First-principles data

MoHgBa<sub>2</sub>O<sub>6</sub> (Fm-3m); DFT-LDA (remark: without LO-TO splitting); highest phonon wavenumber at q = 0 (without LO–TO splitting): 825 1/cm
TaAu5 (P4/mmm), +1.5% uniaxial strain along [100], other dimensions held; OFR2; electronic density of states near the Fermi level (within about 0.2 eV): 0.444 states/eV per atom; E<sub>strained</sub> − E<sub>unstrained</sub>: 2.569 meV atom⁻¹; longitudinal stress in uniaxial tension (+) or compression (−): 3.274 GPa
Mn<sub>2</sub>Ag<sub>5</sub>Sb (I4mm); r2SCAN meta-GGA; electronic density of states near the Fermi level (within about 0.2 eV): 0.388 states/eV per atom; maximum atom-resolved spin moment: 4.399 Bohr magnetons
AlCo<sub>3</sub>WHf<sub>2</sub>Ge<sub>2</sub> (Pm), in the unit cell of Ti<sub>2</sub>WCo<sub>3</sub>AlGe<sub>2</sub>; HSE06 hybrid DFT; electronic density of states near the Fermi level (within about 0.2 eV): 0.195 states/eV per atom
delafossite InAgO<sub>2</sub> (R-3m); mBEEF; calculated electronic band gap: 0.68 eV [measured: optical gap = 2.1 eV (from a Tauc plot, at an unstated temperature, by diffuse reflectance, on a powder)]
Cd<sub>3</sub>GeTe<sub>4</sub> (Pm-3m); rMS-RPBEl; E<sub>f</sub>: -0.21 eV per atom
fluorite-type PdH<sub>2</sub>; r2SCAN meta-GGA; K<sub>0</sub>: 163 GPa
K<sub>2</sub>CsF<sub>3</sub> (P-3m1); r2SCAN meta-GGA; VRH shear modulus G: 15.63 GPa; Young's modulus (Voigt–Reuss–Hill average): 40.27 GPa; C<sub>11</sub>: 52.10 GPa; C<sub>12</sub>: 19.75 GPa; C<sub>13</sub>: 24.34 GPa